miassite (Rh17S15): theory against experiment

Debye temperature. Calculations give 429 K with DFT-r2SCAN. Measurements give 456 K (miassite, single crystal, calorimetric, heat capacity) and 424 K (cubic miassite type, calorimetric, heat capacity).

Band gap. Calculations give 0.00 eV with DFT-r2SCAN, 0.00 eV with revTPSS and 0.00 eV with DFT-HSE06. Experiment gives 0 eV (a metal, no gap).